Simulation summary

## Fe2Ga2S5 [P-3m1], sheet, 2 layers
v2-sregTM results
remark: not the ground state
largest single-site spin moment (m_max): 3.442 Bohr magnetons

## BeHg2Te3 [P3m1], neutral Hg vacancy (VHg) (site 1 of 4), 36-atom cell
r2SCAN+rVV10 results
largest single-site spin moment (m_max): 0.000 Bohr magnetons

## Fe2Nb2O7 [C2/m]
r2SCAN results
largest single-site spin moment (m_max): 3.560 Bohr magnetons

## TiMnO4 [P2_1/c]
r2SCAN+rVV10 results
largest single-site spin moment (m_max): 2.553 Bohr magnetons

## Sr2SeBr2, Te replacing Br (TeBr) in a sheet, 1 in 14
TASK results
remark: doubtful: differences from other cells or methods may come from unequal k-meshes, smearings or other settings
largest single-site spin moment (m_max): 0.474 Bohr magnetons

## PuOCl (100) surface [P4/nmm], 7.9 Å film
r2SCAN results
largest single-site spin moment (m_max): 5.009 Bohr magnetons

## KFeF3 [Pm-3m]
N12-SX results
largest single-site spin moment (m_max): 3.720 Bohr magnetons
measured: ordered moment 4.4 μB (perovskite, for Fe, neutron diffraction)

## EuCd2Sb2 (0001) surface [P-3m1], 7.4 Å film
PBEsol+SOC results
largest single-site spin moment (m_max): 6.580 Bohr magnetons
maximum absolute m_orb over all atomic sites: 0.213 Bohr magnetons

## MgHfO3 [R-3], neutral interstitial Hf (Hf_i), 40-atom cell
r2SCAN results
remark: doubtful: differences from other cells or methods may come from unequal k-meshes, smearings or other settings
largest single-site spin moment (m_max): 0.485 Bohr magnetons

## Cr2TiHf2N5 [R-3m], neutral Cr-on-Ti antisite defect (CrTi), 40-atom cell
HSE06 results
largest single-site spin moment (m_max): 2.671 Bohr magnetons

## Rb2LiCrI6 [P-3m1]
HSE06 results
largest single-site spin moment (m_max): 3.282 Bohr magnetons

## clinopyroxene NaFeGe2O6
PBEsol results
remark: not the ground state
largest single-site spin moment (m_max): 3.868 Bohr magnetons
measured: ordered moment 4.09 μB (for Fe, at 2.5 K, by neutron diffraction)

## Ti5Cr2C2N5 [R3m]
HSE06 results
largest single-site spin moment (m_max): 2.446 Bohr magnetons

## PuI3 [Cmcm]
MVS results
largest single-site spin moment (m_max): 4.991 Bohr magnetons

## VSn2, (0001) film, about 7 Å thick, with Pb for the outermost Sn
r2SCAN results
largest single-site spin moment (m_max): 2.898 Bohr magnetons

## H2MnP2O7 [C2/c]
TPSS results
largest single-site spin moment (m_max): 4.582 Bohr magnetons

## perovskite KUO3
LDA+U results
largest single-site spin moment (m_max): 0.847 Bohr magnetons
measured: ordered moment 0.2 μB (for U, roughly, at a low temperature, by neutron diffraction, on a powder)

## wolframite-type NiMoO4 [P2/c]
PBEsol results
remark: not the ground state
largest single-site spin moment (m_max): 1.476 Bohr magnetons
measured: NiMoO4 (C2/m): ordered moment 1.45 μB (for Ni, 1.5 K, neutron powder diffraction)

## Ni3Sb4O6F6 [I-43m]
PBEsol results
remark: not the ground state
largest single-site spin moment (m_max): 1.665 Bohr magnetons

## BaLaNO [Pmc2_1], neutral F interstitial (F_i), 32-atom cell
r2SCAN+D4 results
largest single-site spin moment (m_max): 0.133 Bohr magnetons

## Cs3CdCl5 [I4/mcm], neutral Cs vacancy (VCs) (10-fold site), 36-atom cell
r2SCAN results
largest single-site spin moment (m_max): 0.220 Bohr magnetons

## LiCuRuBr6 [R3]
HLE16 results
largest single-site spin moment (m_max): 1.366 Bohr magnetons

## post-perovskite NaNiF3
OFR2 results
remark: not the ground state
largest single-site spin moment (m_max): 1.699 Bohr magnetons
measured: NaNiF3 (orthorhombic, Pnma): ordered moment 2 μB (for Ni, 4.2 K)

## Fe3Al (100) surface [I4/mmm], 4.0 Å film
HSE06 results
largest single-site spin moment (m_max): 3.118 Bohr magnetons

## MgVO3 [Cmcm]
MS0 results
largest single-site spin moment (m_max): 1.024 Bohr magnetons

## SrLaPSe [R3m], neutral P vacancy (VP), 28-atom cell
vdW-DF-cx results
remark: doubtful
largest single-site spin moment (m_max): 0.088 Bohr magnetons

## Ta2VO6 [C2/m]
PBEsol+SOC results
largest single-site spin moment (m_max): 2.572 Bohr magnetons
maximum absolute m_orb over all atomic sites: 0.074 Bohr magnetons

## MoSn2O6 (001) surface [P4_2/mnm], 4.9 Å film
HSE06 results
largest single-site spin moment (m_max): 0.166 Bohr magnetons

## Sc7NiCl12 [R-3]
r2SCAN results
largest single-site spin moment (m_max): 0.536 Bohr magnetons

## CsScMnBr6 [P312], (11-20) surface, 10.2 Å film
HISS results
largest single-site spin moment (m_max): 4.693 Bohr magnetons

## Y2CuS2Te2O14 [P-1]
PBEsol results
largest single-site spin moment (m_max): 0.596 Bohr magnetons

## ZrMoO4 (110) surface [I4_1/amd], 3.5 Å film
r2SCAN results
largest single-site spin moment (m_max): 1.238 Bohr magnetons